Calculated properties

## cubic Laves phase ScCo2
optB86b-vdW results
remark: doubtful
average volume per atom: 13.0 A^3/atom
measured: volume 13.63 Å³/atom (diffraction)

## tetragonal Co1 Ru4 V5 in P4/mmm, no. 123, -2.25% equibiaxial strain in (001)
r2SCAN meta-GGA results
average volume per atom: 13.0 A^3/atom

## hexagonal Mn1 P2 W1 in P63/mmc, no. 194
r²SCAN-L results
remark: doubtful
average volume per atom: 13.8 A^3/atom

## PtAl in R-3m
DFT (PBEsol) results
average volume per atom: 14.7 A^3/atom

## trigonal C1 I2 Sc2 in P-3m1, no. 164
rev-vdW-DF2 results
average volume per atom: 22.9 A^3/atom

## monoclinic As1 Au1 O2 in C2/m, no. 12
SevenNet-l3i5 (machine-learned potential) results
average volume per atom: 15.4 A^3/atom

## orthorhombic Mn1 Ni5 Pd1 in Imm2, no. 44
PET-OMat-S (machine-learned potential) results
average volume per atom: 11.4 A^3/atom

## Ir2Si in Fm-3m
vdW-DF-cx results
average volume per atom: 14.8 A^3/atom

## ZrPd2Ga in P63/mmc
DFT (PBEsol) results
average volume per atom: 16.7 A^3/atom

## rhombohedral Al3 Ga1 P1 Sb3 in R3m, no. 160
DFT-LDA results
average volume per atom: 26.5 A^3/atom

## Ti3Fe2Ag in P4/mmm
EAM (force field) results
average volume per atom: 15.4 A^3/atom

## tetragonal Au3 P1 Se4 in I-42m, no. 121
DFT (PBEsol) results
average volume per atom: 24.0 A^3/atom